With LDA, we obtain for GeO₂ in No. 225 a DOS(E_F) of 0.021 states/eV per atom and an energy per atom referenced to the P3221 structure of 428.9 meV atom⁻¹. Calculations on Ta₂SrBaO₆ in No. 38 with PBEsol (remark: doubtful) yield a DOS(E_F) of 0.253 states/eV per atom. With PBE, we obtain for ordered Hf₀.₅Ti₀.₅Ge in No. 11 a DOS(E_F) of 0.205 states/eV per atom. With PBE, we obtain for Hf₃O in No. 167 a DOS(E_F) of 0.263 states/eV per atom. With PBEsol, we obtain for Mg2LiPd3In2 in P-4m2 a DOS(E_F) of 0.337 states/eV per atom. With SCAN, we obtain for Si4Ge3C in P-43m a DOS(E_F) of 0.033 states/eV per atom. Calculations on LiAg3 in P63/mmc (+1% biaxial strain in the (0001) plane) with PBE+D3(BJ)-ATM yield a DOS(E_F) of 0.315 states/eV per atom, an E_strained − E_unstrained of 1.231 meV atom⁻¹ and an average in-plane stress (σ_xx + σ_yy)/2 (tensile > 0) of 1.225 GPa. With LDA, we obtain for RuSrO₃ in No. 74 (at 5 GPa) a DOS(E_F) of 0.690 states/eV per atom, a spin polarization ratio near the Fermi energy of 5.33 % and a maximum local spin moment of 0.680 Bohr magnetons. Experimentally, RuSrO3 (Pnma) has an ordered moment of 1.4 μB (for Ru, at a low temperature, by neutron diffraction, on a powder). Calculations on Al₃Sb in No. 139 with PBE+D3(BJ) yield a DOS(E_F) of 0.469 states/eV per atom, a mean carrier speed at the Fermi energy of 11.98 10⁵ m/s, an elastic stiffness constant C11 of 64.99 GPa, an elastic stiffness constant C12 of 77.71 GPa, an elastic stiffness constant C13 of 61.67 GPa and an elastic stiffness constant C33 of 59.58 GPa. With PBE, we obtain for ZnNiLa₂S₆ in No. 148 (at 4 GPa) a DOS(E_F) of 0.457 states/eV per atom. Calculations on CoPd3Si4 in Pm with r2SCAN+rVV10 yield a DOS(E_F) of 0.247 states/eV per atom. Calculations on Ti2SeTe3 in P3m1 (on the lattice of Mo2SeTe3) with LDA (VWN) yield a DOS(E_F) of 0.832 states/eV per atom. Calculations on TiCoLa₂O₆ in No. 225 with PBEsol yield a DOS(E_F) of 0.213 states/eV per atom, a spin polarization ratio near the Fermi energy of 99.99 % and a maximum local spin moment of 0.859 Bohr magnetons. Experimentally, TiCoLa2O6 (P21/c) has an ordered moment of 2.88 μB (for Co, 1.5 K, neutron powder diffraction). With LAK, we obtain for face-centered cubic Pt (biaxial ε_∥ = -1.2%, (111) plane) a DOS(E_F) of 1.935 states/eV per atom, a mean carrier speed at the Fermi energy of 3.998 10⁵ m/s, an E_strained − E_unstrained of 2.222 meV atom⁻¹ and an average in-plane stress (σ_xx + σ_yy)/2 (tensile > 0) of -2.018 GPa. With SCAN, we obtain for AuSbS₂ in No. 12 (at 4 GPa) a DOS(E_F) of 0.223 states/eV per atom. With RPBE, we obtain for ZrTiGe in No. 63 (biaxial ε_∥ = -1.2%, (001) plane) a DOS(E_F) of 1.304 states/eV per atom, an E_strained − E_unstrained of 4.087 meV atom⁻¹ and an average in-plane stress (σ_xx + σ_yy)/2 (tensile > 0) of -2.967 GPa.